Simulation summary

We ran PET-MAD-S 1.6 (machine-learned potential) on KTlAl2H8 (Cmmm) and found that its volume is 11.5 Å3/atom. We ran DFT (r2SCAN) on Cs2Se (Fdd2) and found that its volume is 48.3 Å3/atom. When CsCl-type LaHg is calculated with PET-MAD-S 1.6 (machine-learned potential), the volume is 29.7 Å3/atom. Measurements on LaHg (Pm-3m) find a volume of 28.85 Å³/atom (diffraction). When Ge3C2Si (P6_3/mmc, #194) is calculated with DFT (r2SCAN), the volume is 12.9 Å3/atom. When Ga3As2Sb (I-4m2, #119) is calculated with AM05, the volume is 24.7 Å3/atom. When Ga4Al3As7 (Cm, #8) is calculated with GFN1-xTB (tight binding), the volume is 23.0 Å3/atom. We ran PET-OMAD-S (machine-learned potential) on Ti2Nb2CN3 (Pmmm, #47) (uniaxially strained by -0.5% along [010]) and found that its volume is 10.1 Å3/atom. When GaB2N2P (P3m1, #156) is calculated with DFT (PBEsol), the volume is 9.7 Å3/atom. When Hg4SSe2Te (Amm2, #38) is calculated with DFT (LDA), the volume is 28.6 Å3/atom. We ran PET-OMAD-S (machine-learned potential) on HfZrO4 (Cmmm) and found that its volume is 12.5 Å3/atom. We ran SevenNet-l3i5 (machine-learned potential) on RbCl (Pm-3m, #221) (uniaxially strained by +2.4% along [110]) and found that its volume is 32.3 Å3/atom. As measured, unstrained RbCl (Fm-3m) has a volume of 35.63 Å³/atom (diffraction). When TiInO3 (R3c, #161) is calculated with DFT (LDA), the volume is 11.0 Å3/atom. When Ga2AlAs2Sb (Imm2, #44) is calculated with DFT (PBE), the volume is 25.8 Å3/atom. When rock-salt AlAs (Fm-3m) (-3% biaxial strain in the (001) plane) is calculated with PET-OMAD-S (machine-learned potential), the volume is 17.2 Å3/atom. In the lab, unstrained AlAs (F-43m) shows a volume of 22.67 Å³/atom (diffraction). We ran SevenNet-0+D3(BJ) (machine-learned potential) on W2SSe3 (P-3m1) (P-3m1 order with 5% unlike pairs) and found that its volume is 19.5 Å3/atom. When W2Se3Te (P3m1, #156) (under biaxial strain of +2% in the (0001) plane) is calculated with rev-vdW-DF2, the volume is 22.4 Å3/atom. We ran DFT (r2SCAN) on Li4Co3OF8 (Cm, #8) (under biaxial strain of +1% in the (100) plane) and found that its volume is 9.5 Å3/atom. When Hg2Zn6S7Se (P3m1, #156) (under biaxial strain of -1% in the (11-20) plane) is calculated with Stillinger-Weber (force field), the volume is 21.3 Å3/atom. When In4Se3S (P3m1, #156) is calculated with optB88-vdW, the volume is 30.2 Å3/atom. When In3Pb2Se2 (R-3m, #166) is calculated with MACE-MPA-0 (machine-learned potential) (remark: doubtful: it relaxed to a cell whose proportions differ from the given one's by over 8%), the volume is 28.9 Å3/atom. When In3Li5O4 (C2/m, #12) (under an applied pressure of 5 GPa) is calculated with SevenNet-l3i5 (machine-learned potential), the volume is 12.1 Å3/atom. When Cu2PBr (R3m) is calculated with DFT (PBEsol), the volume is 19.3 Å3/atom. When NiAgCu2 (R-3m, #166) is calculated with WC, the volume is 12.5 Å3/atom. When PbSnSSe (Pmm2, #25) is calculated with DFT (PBE), the volume is 28.1 Å3/atom. When Ca4Cr7O16 (Fmm2) is calculated with PBE+U, the volume is 16.7 Å3/atom. We ran rigid-ion Morse (force field) on MgZnO2 (P3m1, #156) (under biaxial strain of +3% in the (0001) plane) (remark: doubtful: it relaxed to a cell whose proportions differ from the given one's by over 8%) and found that its volume is 10.6 Å3/atom. We ran DFT (PBE) on MgZn5O6 (Cm, #8) (uniaxially strained by +2.4% along [100]) and found that its volume is 12.4 Å3/atom. When YAlO3 (R-3c, #167) (under biaxial strain of +0.5% in the (0001) plane) is calculated with MACE-MPA-0 (machine-learned potential), the volume is 10.5 Å3/atom. As measured, unstrained YAlO3 (P63/mmc) has a volume of 12.34 Å³/atom (diffraction). We ran CHGNet 0.3.0 (machine-learned potential) on GaN (R-3m) and found that its volume is 12.9 Å3/atom. In experiments on GaN (P63mc), the volume is 11.52 Å³/atom (diffraction). When TiV2W3N6 (Imm2, #44) (uniaxially strained by -1.5% along [001]) is calculated with DFT (r2SCAN), the volume is 9.5 Å3/atom. We ran PET-OMat-S (machine-learned potential) on β′-AgZn (Pm-3m) and found that its volume is 16.1 Å3/atom. As measured, it has a volume of 15.72 Å³/atom (diffraction). When NbWTa2Ge8 (Pmmm, #47) is calculated with DFT (PBEsol), the volume is 15.6 Å3/atom.